Calculated properties

1. CaCu4In8 in C2/m, neutral In vacancy (site 2 of 4), 26-atom cell, from the pure elements: r2SCAN meta-GGA ΔE_f 0.24 eV
2. ScHfTaO6 in No. 102, (100)-oriented surface, 7.2 Å thick layer: DFT (PBEsol) VBM depth below vacuum 7.64 eV
3. ordered ZnSe0.125Te0.875 in No. 25, Al(Zn) defect (site 5 of 6), 1 out of 16: DFT (PBEsol) substitution energy 1.09 eV
4. Ba2PdSe in No. 166: SevenNet-l3i5 (machine-learned potential) lowest q = 0 optical phonon frequency ν_opt (minus sign if imaginary) 62.01 cm^-1
5. Pd3Al in No. 140, (101)-oriented surface, 4.4 Å thick layer: DFT (PBEsol) WF 5.08 eV
6. Sn2AsTe in No. 160, (11-20)-oriented surface, 8.2 Å thick layer: vdW-DF-cx DOS near E_F (about ±0.2 eV) 0.236 states/eV per atom
7. Fe3Pd5 in No. 123: rev-vdW-DF2 DOS near E_F (about ±0.4 eV) 0.809 states/eV per atom, spin polarization near E_F -50.08 %, max. atomic spin moment m_s 2.970 μB
8. RbIn4I5 in No. 87: rVV10 (remark: doubtful: it includes the strain energy of another functional's geometry) E_f -0.96 eV per atom
9. In6PAs2Sb3 in No. 8, neutral V(In) defect (site 4 of 6), 24-atom simulation cell, with respect to the elemental phases: optB86b-vdW (remark: doubtful: it includes the strain energy of another functional's geometry) ΔE_f 2.57 eV
10. Ba2NiN2 in No. 139, (001)-oriented surface, 12.6 Å thick layer: BEEF-vdW WF 2.19 eV
11. copper chromium disulfide (CuCrS2) in No. 160, (11-20)-oriented surface, 5.2 Å thick layer: DFT (PBEsol) average nearest-neighbor distance 2.238 Å, slab thickness d between the centres of the outermost atoms 3.694 Å, minimum nearest-neighbour distance 2.182 Å
12. Cd7Se2Te5 in No. 160, Hg(Cd) defect (site 4 of 7), 1 out of 21: HSE06 hybrid DFT (remark: doubtful: it includes the strain energy of another functional's geometry) substitution energy 0.83 eV
13. ordered AgInSe1.5Te0.5 in No. 5, Ga(In) defect, 1 out of 8: HSE06 hybrid DFT computed maximum gap around the Fermi energy 1.003 eV, computed gap between the highest occupied and lowest unoccupied levels 1.003 eV
14. WSi4C5 in R3m, neutral Si vacancy (site 2 of 4), 40-atom cell: r2SCAN meta-GGA DOS near E_F (about ±0.4 eV) 0.220 states/eV per atom
15. Nb2Ru7Al5 in No. 10, neutral V(Ru) defect (site 1 of 4), supercell of 28 atoms: mBEEF (remark: doubtful: the average over energy may be far from the value at the Fermi level itself, and can even change the other way) DOS near E_F (about ±0.4 eV) 0.391 states/eV per atom
16. PbSn3Te4 in No. 65, Bi(Sn) defect (site 1 of 2), 1 out of 12: r²SCAN+rVV10 (remark: doubtful: it includes the strain energy of another functional's geometry) substitution energy 0.79 eV
17. Y2SiSe in No. 141: HISS computed E_gap 0.00 eV
18. PuOBr in P4/nmm, (100) surface, 10.1 Å film: r2SCAN meta-GGA EA 2.79 eV
19. tetragonal lead titanium oxide in No. 99, Cu(Ti) defect, 1 out of 8: r2SCAN meta-GGA unit-cell parameter a 3.822 Å, c-axis lattice parameter 4.514 Å, ⟨d⟩ from the doped site to its 5 NNs 1.955 Å, per-atom volume change ΔV/V_0 -0.427 %
20. Mn2IrSi in No. 216: r2SCAN meta-GGA (remark: doubtful; without LO-TO splitting) highest Γ-point phonon frequency 275 cm^-1
21. VWAl in No. 156: DFT (PBEsol) compression modulus 207 GPa
22. Th2S3-type titanium sesquioxide in No. 62: GW (G₀W₀@r²SCAN) computed maximum gap around the Fermi energy 0.594 eV, computed gap between the highest occupied and lowest unoccupied levels 0.594 eV; vs observed: Ti2O3 (corundum, R-3c): band gap 0.1 eV (earlier experiment)
23. tetradymite-type Bi2Te2Se in No. 166, Re(Bi) defect, 1 out of 14: r2SCAN meta-GGA net magnetic moment of the simulation cell (spin only) 2 μB, max. atomic spin moment m_s 1.466 μB
24. monoclinic Pt3Si, In(Si) defect, 1 out of 8: HSE06 hybrid DFT DOS near E_F (about ±0.4 eV) 0.258 states/eV per atom
25. Au4Si, (110)-cut slab, ~8 Å thick: r2SCAN meta-GGA WF 4.45 eV
26. ZnHfN2 in R-3m, (11-20) surface, 9.9 Å film: DFT (PBEsol) EA 2.90 eV
27. Nb5Al in No. 65, (010)-oriented surface, 6.8 Å thick layer: HSE06 hybrid DFT DOS near E_F (about ±0.2 eV) 1.105 states/eV per atom
28. Zn2SeO3 in Pn-3m: revTPSS DOS near E_F (about ±0.4 eV) 0.809 states/eV per atom
29. BaMnCO3F2 in No. 176: PBE0 computed maximum gap around the Fermi energy 6.249 eV, computed gap between the highest occupied and lowest unoccupied levels 6.249 eV, max. atomic spin moment m_s 4.352 μB
30. cadmium germanium diphosphide chalcopyrite, vanadium substitutional on Ge, 1 out of 8: HSE06 hybrid DFT substitution energy -0.21 eV
31. SiBi3S6 in No. 36, Sb(Si) defect, 1 out of 4: MS-B86bl DOS near E_F (about ±0.4 eV) 0.086 states/eV per atom
32. BaGaSnSb3 in No. 11, neutral V(Sb) defect (next to 3 Sn), 24-atom simulation cell, with respect to the elemental phases: DFT (PBEsol) ΔE_f 0.99 eV